HISS+SOC predicts that a (001) slab of Ca2LaSbO6 in P21/c, No. 14 (12.3-Å-thick slab) (remark: doubtful: the cells may differ in a second way, such as a distortion that only some of them made, so their differences needn't come from the stated change) has a calculated band-gap energy of 4.62 eV.
rev-vdW-DF2 gives the (010) surface of Ge5S2Se2Te in Cm (5.9 Å film) a calculated band-gap energy of 0.94 eV.
PBEsol+DMFT predicts that a (110) slab of IrCoPtAl in P4mm, No. 99 (7.8-Å-thick slab) has a calculated band-gap energy of 0.00 eV.
HSE06+D3(BJ) predicts that HfVS2Se2 in C2/m, No. 12 has a calculated band-gap energy of 0.00 eV.
rev-vdW-DF2 gives Pd2AgSn in Fm-3m, No. 225 a calculated band-gap energy of 0.00 eV.
HSE03+SOC gives Sc2GeTe4 in P-1, No. 2 a calculated band-gap energy of 0.57 eV.
HSEsol predicts that a 2D form of Bi2O2BrI in P4mm, No. 99 (thickness of 2 layers) has a calculated band-gap energy of 2.17 eV. In the lab, bulk Bi2O2BrI (alloy, P4/nmm) shows a band gap of 1.86 eV (optical absorption edge).
DFT-HSE06 gives a (10-10) slab of Ti2Pt3Cu3 in R32, No. 155 (6.1-Å-thick slab) a calculated band-gap energy of 0.00 eV.
DFT-PBEsol gives Cd2Zn3S2Se3 in R3m, No. 160 a calculated band-gap energy of 0.68 eV.
vdW-DF3-opt2 gives a (101) slab of Sc3Cu2Al in P4/mmm, No. 123 (12.3-Å-thick slab) a calculated band-gap energy of 0.00 eV.
DFT-r2SCAN gives SrScAs in I4/mmm, No. 139 a calculated band-gap energy of 0.00 eV.
sX-LDA predicts that Ba4SiGe7 in R3, No. 146 has a calculated band-gap energy of 0.16 eV.
SCAN+rVV10 gives a (110) slab of Hf2TaIr in P4/mmm, No. 123 (9.2-Å-thick slab) a calculated band-gap energy of 0.00 eV.
DFT-HSE06 gives a (010) slab of monoclinic RuP4 (4.7-Å-thick slab) a calculated band-gap energy of 0.98 eV. As measured, bulk RuP4 (r, CdP4 type, P21/c) has a band gap of 0.38 eV (powder, 300 to 500 K, thermal gap, twice the resistivity activation energy, resistivity vs temperature).
BEEF-vdW gives a (100) slab of Pd8SnAs2 in P-1, No. 2 (13.4-Å-thick slab) a calculated band-gap energy of 0.00 eV.
DFT-HSE06 gives TaW2Mo in P4mm, No. 99 a calculated band-gap energy of 0.00 eV.